DFT results

PET-MAD-S 1.6 (machine-learned potential) gives zinc cadmium aluminum telluride (ZnCd2Al2Te6) (space group P1, No. 1) a B0 of 31 GPa.
Experiment gives unstrained SnO2 (rutile, P42/mnm) a highest zone-centre phonon of 779.2 cm⁻¹ (powder, Raman). HISS predicts that rutile SnO2 (space group P42/mnm) (+2.4% shear strain between [001] and [110]) (remark: without LO-TO splitting) has a highest optical phonon frequency at Γ of 815 cm⁻¹.
sX-LDA gives ordered MgS0.5Te0.5 (space group P3m1, No. 156) (uniaxial [0001] strain of -1%) a calculated VBM–CBM gap of 2.04 eV.
GGA-PBEsol predicts that lead magnesium tin selenide (Pb2MgSnSe4) (space group P2/m, No. 10) has a lowest zone-centre optic mode frequency (negative when imaginary) of 38.12 cm⁻¹.
PBEsol+U predicts that Zn2HfO4 (space group Imma) has a direction-averaged hole mass mh (harmonic mean) of 1.373 m_e.
GGA-PBEsol gives yttrium copper telluride (Y2Cu2Te) (space group P-6m2, No. 187) a B0 of 78 GPa.
GGA-PBEsol predicts that the Mg-Sn compound Mg7Sn (space group P-6m2, No. 187) has an intrinsic resistivity at 300 K of 13.9 μΩ-cm.
optB86b-vdW gives CuPSe (space group Pmn2_1, No. 31) a density of states within about 0.2 eV of the Fermi energy of 0.412 states/eV per atom.
HSE06 gives the Ti-Ir-Co-Al compound TiIrCoAl (space group F-43m, No. 216) (under an applied pressure of 16 GPa) a calculated VBM–CBM gap of 0.00 eV.
PET-OMat-S (machine-learned potential) gives Ta5Cr (space group C2/m) (-2% uniaxial strain along [001]) a V/N of 17.1 Å³ per atom.
HSE06 gives titanium vanadium tin oxide (TiVSn2O8) (space group Immm, No. 71) a calculated VBM–CBM gap of 3.02 eV.
SevenNet-l3i5 (machine-learned potential) gives FeCo4Pd (space group P3m1) (remark: without LO-TO splitting) a highest optical phonon frequency at Γ of 357 cm⁻¹.
When MoN (P63mc) is measured, the volume is 10.01 Å³/atom (diffraction). r²SCAN predicts that molybdenum nitride (MoN) (space group P-62m, No. 189) has a V/N of 10.8 Å³ per atom.
SCAN+rVV10 gives beryllium cadmium oxide (BeCdO2) (space group I-42d, No. 122) (uniaxial [100] strain of -1%) a V/N of 10.3 Å³ per atom.
GFN1-xTB (tight binding) gives ordered Sn0.25Si0.75 (space group Pmma, No. 51) (-3% strain along [001], no Poisson relaxation) a ΔE vs. the undeformed cell of 7.590 meV per atom and a uniaxial stress (tension positive) of -3.435 GPa.
MS-PBEl gives Ta2AlC MAX phase (space group P63/mmc) (-2% biaxial strain in the (11-20) plane) a V/N of 13.9 Å³ per atom.
GGA-PBEsol gives lanthanum aluminum oxide (LaAlO3) (space group Imma, No. 74) (remark: without LO-TO splitting) a highest optical phonon frequency at Γ of 752 cm⁻¹.
optB88-vdW predicts that Hf3S3SeTe2 (space group P31m, No. 157) has a lowest zone-centre optic mode frequency (negative when imaginary) of 54.71 cm⁻¹.
r2SCAN-L gives the Hf-Pd-Ni-Al compound Hf2PdNi3Al2 (space group P-4m2, No. 115) a density of states within about 0.2 eV of the Fermi energy of 0.671 states/eV per atom.
r²SCAN predicts that GeSb2Se2Te2 (space group R-3m, No. 166) (-2% (10-10) biaxial strain) has an a-axis length of 4.197 Å, a lattice constant c of 37.63 Å, a theoretical density of 6.462 g/cc, an average nearest-neighbor distance of 2.883 Å, a shortest Se–neighbor distance in the first coordination shell of 2.792 Å and a longest Se bond length in the first coordination shell of 3.141 Å.
BEEF-vdW gives the Rh-Zn-Al compound Rh2ZnAl (space group P4/mmm, No. 123) (remark: without LO-TO splitting) a highest optical phonon frequency at Γ of 331 cm⁻¹.
r²SCAN gives ZnCdSe2 (space group P4/mmm) a lowest zone-centre optic mode frequency (negative when imaginary) of -72.53 cm⁻¹.
r²SCAN predicts that the Al-Au-Cu compound AlAu2Cu9 (space group P-3m1, No. 164) has an a-axis length of 5.244 Å, a lattice constant c of 6.435 Å, a theoretical density of 10.76 g/cc and an average nearest-neighbor distance of 2.583 Å.
GGA-PBEsol predicts that iron scandium fluoride (FeScF6) (space group R-3, No. 148) (fixed FeAuF6 cell) (remark: without LO-TO splitting) has a highest optical phonon frequency at Γ of 627 cm⁻¹.
GGA-PBEsol predicts that ZnIn2SnN4 (space group I-4) (+4.5% shear strain between [100] and [001]) has a ΔE vs. the undeformed cell of 7.982 meV per atom and a shear stress σs of 3.961 GPa.
LDA gives rubidium sodium gallium iodide (Rb2NaGaI4) (space group P2/m, No. 10) a V/N of 37.7 Å³ per atom.
PET-OMat-S (machine-learned potential) predicts that MnCo2Al (space group Fm-3m) (remark: without LO-TO splitting) has a highest optical phonon frequency at Γ of 347 cm⁻¹.
HSE06 predicts that In2Ga5P7 (space group R3m) has a calculated VBM–CBM gap of 1.76 eV.
GGA-PBEsol gives Pt3Ag (space group P4/mmm) a density of states within about 0.2 eV of the Fermi energy of 1.438 states/eV per atom, an average Fermi velocity of 3.072 10⁵ m/s, an isotropically averaged Drude plasma energy of 6.358 eV, an ωp (basal plane) of 6.969 eV, a Drude plasma frequency for light polarized along c of 4.912 eV and a ⟨ρλ⟩ (orientational average) of 5.942 10⁻¹⁶ Ω m².
TPSSh predicts that KHBr2 (space group R-3m, No. 166) (uniaxial [1-100] strain of -2.4%) has a V/N of 38.3 Å³ per atom.
PET-MAD-S 1.6 (machine-learned potential) gives MgCd3S4 (space group I-42m) a V/N of 24.6 Å³ per atom.
PET-OMAD-S (machine-learned potential) predicts that rhombohedral LaCuO3 (-1.5% (10-10) biaxial strain) (remark: without LO-TO splitting) has a highest optical phonon frequency at Γ of 532 cm⁻¹.